Simulation summary

Q: What does r2SCAN+rVV10 give for rhombohedral ordered MnSe0.5S0.5 [R-3m]?
A: The enthalpy of formation is -0.99 eV/atom.

Q: What does PBEsol give for trigonal Ni6Be5Si4 [P-3m1]?
A: The magnetic moment is 0.00 Bohr magnetons per atom.

Task: estimate the r2SCAN result for rhombohedral Li3Cu3N2 [R32].
Answer: calculated direct band gap 1.18 eV

Q: What does HSE06 give for monoclinic Sr2Mg7As6 [P2/m]?
A: The calculated bandgap is 1.88 eV.

Task: estimate the r2SCAN, of the electrons alone, at long wavelengths result for tetragonal MgMoO4 (magnesium molybdate) [I41/amd].
Answer: refraction index 1.839 and optical birefringence 0.042
As measured, MgMoO4 (C2/m) has a refractive index of 1.82 (powder, at 589 nm, least principal value, grain immersion in white light).

Task: estimate the r2SCAN, for the best-conducting or the mean polarisation result for Ca2HfN2H [P-3m1] (wavelength: 1550, thickness: 10).
Answer: energy of the first plasmon for the polarisation of highest conductivity or averaged over polarisations 1.94 eV

Q: What does a symmetry test for piezoelectricity give for La2O2Se [P-3m1]?
A: The unsigned longitudinal piezoelectric modulus d in the c direction is 0.0 pC/N, the largest squared coupling factor of the longitudinal thickness mode is 0.0 %, the piezoelectric charge coefficient d33 along the direction of its maximum is 0.0 pC/N, the maximum longitudinal piezoelectric constant e33 is 0.00 C/m², the largest thin-film transverse piezoelectric coefficient e31,f is 0.00 C/m² and the highest longitudinal piezoelectric g constant is 0 mV m/N.

Q: What does r2SCAN give for tetragonal stannous fluoride?
A: The calculated bandgap is 3.66 eV.

Task: estimate the HSE06+D3 result for monoclinic Sr3Pb5TeBr14 [Pm].
Answer: V/N 30.5 Å^3/atom

Task: estimate the PBEsol, at 300 K with vibrations result for hexagonal ScCuGe [P-62m].
Answer: finite-temperature volume V at 300 K (DFT-PBEsol, vibrations included) 15.91 Å^3/atom

Q: What does r2SCAN give for tetragonal Sr(SCN)2 (strontium thiocyanate) [P-4m2]?
A: The calculated bandgap is 3.84 eV.

Q: What does r2SCAN give for monoclinic Li2SO4·H2O [P21]?
A: The maximum longitudinal piezoelectric constant e33 is 0.80 C/m², the largest thin-film transverse piezoelectric coefficient e31,f is 0.46 C/m², the minimum principal piezoelectric strain coefficient for a field along the polar axis is -2.2 pC/N and the k²_max (thickness-shear mode) is 6.5 %.

Q: What does r2SCAN give for cubic NaCu3S2 [Fd-3m]?
A: The V/N is 17.3 Å^3/atom.

Q: What does r2SCAN give for tetragonal LiLaSb2 [P4/nmm]?
A: The magnetic moment is 0.00 Bohr magnetons per atom.

Q: What does PBEsol, fully quasi-harmonic give for ZrTiN2 [R-3m]?
A: The average linear CTE at 300 K from full quasi-harmonic PBEsol calculations is 7.4 ×10⁻⁶ K⁻¹.

Q: What does HSE06 give for triclinic BiGeO2(AsO4) [P1]?
A: The magnetic moment is 0.00 Bohr magnetons per atom.

Q: What does r2SCAN+rVV10 give for rhombohedral PbBi2Te2Se2 [R-3m]?
A: The ε(0) is 74.4.

Task: estimate the a learned potential, quasi-harmonic to first order, on a structure that the potential relaxed and DFT didn't result for Tb3Rh2Pd2In [P4/mmm].
Answer: orientationally averaged coefficient of linear thermal expansion α at 300 K from a machine-learned interatomic potential 11.7 ×10⁻⁶ K⁻¹, average linear CTE (300–1000 K, MLIP) 11.9 ×10⁻⁶ K⁻¹, MLIP-predicted mode-averaged Gruneisen parameter at T = 300 K 1.89, (∂P/∂T)_V at 300 K from a machine-learned interatomic potential 3.94 MPa/K, lattice thermal expansion coefficient (1/a)(da/dT) at 300 K with an ML potential 11.4 ×10⁻⁶ K⁻¹ and linear thermal expansion coefficient along the b axis at 300 K from a machine-learned potential 11.4 ×10⁻⁶ K⁻¹

Task: estimate the r2SCAN result for rhombohedral Y2S3 (yttrium sulfide) [R-3c].
Answer: magnetic moment 0.00 Bohr magnetons per atom

Q: What does r2SCAN give for FeRu4Os [P-6m2]?
A: The V/N is 13.4 Å^3/atom.

Q: What does r2SCAN+rVV10 give for graphitic carbon nitride [P-6m2]?
A: The calculated Kane parameter Ep for the transition across the lowest direct bandgap is 0.02 eV.

Q: What does r2SCAN give for rhombohedral Sn2P2Se6 (tin selenohypodiphosphate) [R-3]?
A: The ε_elec from r2SCAN is 9.73.

Q: What does r2SCAN+rVV10 give for rhombohedral LuOF (lutetium oxyfluoride) [R-3m]?
A: The min. optical phonon freq. (Γ point) is 96 cm^-1, the ω_max(Γ) with LO–TO splitting is 619 cm^-1 and the minimum eigenvalue of the static dielectric tensor is 6.65.

Task: estimate the r2SCAN result for rhombohedral LuAgZnS3 [R3m].
Answer: stabilisation energy of the polar phase relative to the non-polar reference 1.3 meV/atom and ferroelectric switching barrier 3.2 meV/atom